Calculated properties

ZrCo6Ge3Si3 (space group P-6m2), +2.4% biaxial strain in the (0001) plane by r²SCAN => unit-cell edge length a 5.063 Å, c lattice constant 7.503 Å, calculated density 7.447 g/cc, mean nearest-neighbour distance 2.372 Å, smallest first-neighbour distance of germanium 2.354 Å, maximum first-shell Ge–neighbour separation r_max 2.418 Å
Ge₂N₂O (space group Cmc2₁, No. 36), -1.6% equibiaxial strain in (001) by PBEsol => unit-cell edge length a 9.190 Å, lattice parameter b 5.691 Å, c lattice constant 5.141 Å, calculated density 4.676 g/cc, strain along the (001) plane normal 0.273 %; vs experiment: Ge2N2O (Cmc21): a = 9.312, b = 5.755, c = 5.105 Å (diffraction, on the paper's own axes)
VScPSb (space group P6₃mc, No. 186), 5 GPa by PBE => unit-cell edge length a 3.576 Å, c lattice constant 12.91 Å, calculated density 5.774 g/cc, mean nearest-neighbour distance 2.489 Å, smallest first-neighbour distance of phosphorus 2.354 Å, maximum first-shell P–neighbour separation r_max 2.520 Å
Mo₃NbS₈ (space group P6̄m2, No. 187) by PBE+D3(BJ) => unit-cell edge length a 3.186 Å, c lattice constant 23.97 Å, calculated density 5.023 g/cc, mean nearest-neighbour distance 2.415 Å